Simulation summary

crystal	space group	case	method	remark	volume [Å³ per atom]	lab value
U2Ni2In	P4/mbm	+0.8% biaxial strain in the (001) plane	DFT (LDA)	-	17.7	-
VS2	P42/mnm	-	DFT-PBEsol	-	16.7	-
FrRb2NbTe4	I-42m	-	DFT-PBEsol	-	43.7	-
Ti2CrIr2NiIn2	P-4m2	-	DFT (r2SCAN)	doubtful	15.5	-
Mg2PbCl6	P-31m	-	PET-OMAD-S (machine-learned potential)	-	24.7	-
PdPtAgZn	I4/mmm	-	vdW-DF2	-	17.3	-
GeSe2	I-42d	+2.4% biaxial strain in the (001) plane	rVV10	doubtful: it relaxed to a cell whose proportions differ from the given one's by over 8%	28.3	-
HgS	I-4m2	-	PET-OMat-S (machine-learned potential)	-	27.0	HgS (F-43m): volume = 25.05 Å³/atom (diffraction)
LaBi	Fm-3m	-	DFT (LDA)	-	34.4	-
ZrGeO4	P-4m2	-	DFT (r2SCAN)	-	10.7	ZrGeO4 (I41/a): volume = 10.41 Å³/atom (diffraction)
Ga2Al4As3Sb3	P3m1	-	DFT-PBEsol	-	26.0	-
ordered HgSnSe0.5Te1.5	C2/m	-	DFT (r2SCAN)	-	29.1	-
MgIn2S4	P63mc	-1% uniaxial strain along [1-100]	SevenNet-l3i5+D3(BJ) (machine-learned potential)	-	23.4	unstrained MgIn2S4 (Fd-3m): volume = 21.80 Å³/atom (diffraction)
Cu2Ge	Fm-3m	-	DFT (LDA)	-	14.1	-
V3CoN2	P63/mmc	-	DFT-PBEsol	-	9.7	-
Ba2VO3H	Immm	at 12 GPa	DFT-PBEsol	doubtful: it relaxed to a cell whose proportions differ from the given one's by over 8%	13.1	-
Sr2LuInTe4	P2/m	at 2 GPa	DFT-PBEsol	-	31.5	-
Mg3Zn3S2Se4	P3m1	-	DFT (LDA)	-	22.2	-
LiZnFeO3	C2	-	PET-OMat-S (machine-learned potential)	-	9.6	-
Hf6NO	P-3	+1% biaxial strain in the (0001) plane	DFT-PBEsol	-	17.1	-
Ga3Al3As2Sb4	P3m1	-1.6% biaxial strain in the (10-10) plane	optPBE-vdW	-	27.8	-
ZrPdSi3	P2/m	-	DFT-PBEsol	-	16.2	-
K2Fe2AlGaH12	C2	+1.5% biaxial strain in the (001) plane	DFT-PBEsol	-	10.5	-
In4Ga3P6Sb	R3m	-	SevenNet-l3i5 (machine-learned potential)	-	25.2	-
defect chalcopyrite HgGa2S4	-	-	DFT-PBEsol	-	22.5	volume = 22.21 Å³/atom (diffraction)
Y2Si2O7	Fd-3m	-1% uniaxial strain along [110]	DFT (r2SCAN)	-	10.1	unstrained Y2Si2O7 (C2/m): volume = 12.92 Å³/atom (280 K, diffraction)
Zn2HgTe3	P1	-	hybrid DFT (HSE06)	-	27.9	-
Sc2NbMo3	R-3m	-	mBEEF	-	18.4	-
ordered In0.25Al0.75N	R3m	-	SCAN+rVV10	-	11.5	-
Sr3MoO6	P21/c	+1% biaxial strain in the (100) plane	CHGNet 0.3.0 (machine-learned potential)	-	15.3	-
ordered In0.5Al0.5Sb0.5As0.5	Pmm2	-	DFT (r2SCAN)	-	28.7	-
Sr2Bi2S7	Imma	at 8 GPa	DFT-PBEsol	-	22.8	-